First-principles data

Formula & Space group & Case & Theory & Remark & Result & experimental value \\
\hline
C22H12N2O2S & P-1 & - & rVV10 & - & lowest optical phonon at the zone centre (negative if imaginary) 31.75 cm⁻¹ & - \\
arsenic monoselenide & P2$_1$/c, #14 & ε_[010] = +1%, uniaxial & rev-vdW-DF2 & - & electron effective mass 0.53 electron masses & - \\
rubidium calcium chloride & P4/mbm, #127 & - & hybrid DFT (HSE06) & - & formation energy -2.39 eV per atom & - \\
Hf2Ge & I4/mcm & +1.6% biaxial strain in the (110) plane & WC & doubtful & density of states within about 0.2 eV of the Fermi level 0.424 states/eV per atom & - \\
Y$_2$ScHf$_3$Ir$_6$ intermetallic & Immm, #71 & - & TASK & - & density of states within about 0.4 eV of the Fermi level 0.546 states/eV per atom & - \\
TlNiAlF6 & P312 & +2.4% biaxial strain in the (0001) plane & PBEsol+DMFT & - & largest lasting moment of a d shell in the paramagnet 1.939 μB; largest instantaneous moment of a d shell 1.954 μB & - \\
mercury strontium arsenide (Hg$_4$SrAs$_2$) & R$\bar{3}$m, #166 & ε_[11$\bar{2}$0] = -2.4%, uniaxial & DFT (r2SCAN) & - & mean transverse strain 1.109 % & - \\
Zn2SbTi3O8 & R-3m & - & DFT (PBEsol) & - & bulk modulus 148 GPa & - \\
Zn$_3$PrBi$_2$ intermetallic & P$\bar{3}$m1, #164 & - & DFT (PBEsol) & - & magnetic moment 0.41 μB per atom & - \\
hexagonal perovskite barium nickelate & - & - & DFT (r2SCAN) & - & electron effective mass 1.48 electron masses & - \\
Ga$_7$N$_6$Sb & R3m, #160 & - & DFT (r2SCAN) & - & volume 13.8 Å³ per atom & - \\
FeCoPdNi intermetallic & P2/m, #10 & under biaxial strain of -0.5% in the (001) plane & DFT (PBEsol) & - & longest distance from Ni to its first shell of neighbours 2.598 Å; strain normal to the (001) plane 0.291 % & - \\
Nb$_8$Re intermetallic & I4/mmm, #139 & at 16 gigapascals & hybrid DFT (HSE06) & - & theoretical band gap 0.00 eV & - \\
HfSiO4 & F-43m & - & QSGW & - & theoretical smallest direct gap 8.842 eV & - \\
As3Se3O & P63/m & - & SevenNet-0 (machine-learned potential) & doubtful: it relaxed to a cell whose proportions differ from the given one's by over 8%; without LO-TO splitting & highest zone-center phonon 280 cm⁻¹ & - \\
molybdenum diarsenide & Cmc2$_1$, #36 & - & DFT (PBEsol) & - & volume 16.7 Å³ per atom & MoAs2 (C2): volume = 16.77 Å³/atom (diffraction) \\
palladium carbide (Pd$_3$C) & P6$_3$22, #182 & - & vdW-DF2 & - & volume 14.7 Å³ per atom & - \\
ZrGaAl$_2$ intermetallic & P4/mmm, #123 & - & DFT (r2SCAN) & - & density of states within about 0.2 eV of the Fermi level 0.437 states/eV per atom; mean Fermi velocity 7.184 10⁵ m/s; shear modulus (Hill average) 59.95 GPa; Young's modulus (Hill average) 151.6 GPa; elastic constant C11 183.6 GPa; elastic constant C12 83.87 GPa & - \\
Ca$_6$LiNa$_2$N$_3$Se$_3$ & C2/m, #12 & - & DFT (PBEsol) & - & theoretical smallest direct gap 0.656 eV & - \\
Bi$_2$Ba$_5$OSe & P4/mmm, #123 & - & DFT (LDA) & doubtful: it includes the strain energy of another functional's geometry & formation energy -1.74 eV per atom & - \\
magnesium zinc oxide (MgZn$_2$O$_3$) & P$\bar{3}$m1, #164 & under biaxial strain of -0.8% in the (0001) plane & hybrid DFT (HSE06) & - & theoretical band gap 3.36 eV & MgZn2O3 (alloy, P63mc): band gap = 3.99 eV (film, optical transmission) \\
Ti$_5$Cu$_6$Al intermetallic & Immm, #71 & - & optB88-vdW & - & density of states within about 0.4 eV of the Fermi level 0.932 states/eV per atom; spin polarisation near the Fermi level 7.20 %; largest spin moment on one atom 0.828 μB & - \\
C$_{13}$H$_6$F$_3$I$_2$N & P2$_1$2$_1$2$_1$, #19 & - & HSE06+D3 & - & theoretical smallest direct gap 3.349 eV & - \\
Fe$_3$Mo intermetallic & Pm$\bar{3}$n, #223 & keeping the CrFe$_3$ lattice & PBEsol+SOC & doubtful & magnetic moment 1.38 μB per atom & - \\
PbZnSTe & I-4m2 & on the lattice of PbCdSTe & r2SCAN+rVV10 & - & density of states within about 0.2 eV of the Fermi level 0.063 states/eV per atom & - \\
Zn$_2$Be$_4$Se$_5$Te & P3m1, #156 & +1% biaxial strain in (0001), no Poisson relaxation & evGW0@r2SCAN & - & theoretical smallest direct gap 3.412 eV & - \\
YPd$_4$Cu$_2$Ga intermetallic & R$\bar{3}$m, #166 & - & PET-OMAD-S (machine-learned potential) & - & formation energy -0.54 eV per atom & - \\
ScBi3Sb2S9 & P3m1 & - & PBE0 & - & theoretical smallest direct gap 1.677 eV & - \\
ZnNdPO & R$\bar{3}$m, #166 & - & MACE-MPA-0 (machine-learned potential) & - & formation energy -1.90 eV per atom & - \\
La$_4$GeAsSe$_2$ & Imma, #74 & ordered, space group Imma, 46% unlike pairs & DFT (r2SCAN) & - & formation energy -1.92 eV per atom & - \\
C6H16Al2Cl4N2 & P-1 & - & HSE06+D3 & - & theoretical smallest direct gap 7.236 eV & - \\
CoCu$_2$Al$_4$ intermetallic & Cmmm, #65 & - & PET-OMat-S (machine-learned potential) & - & volume 13.9 Å³ per atom & - \\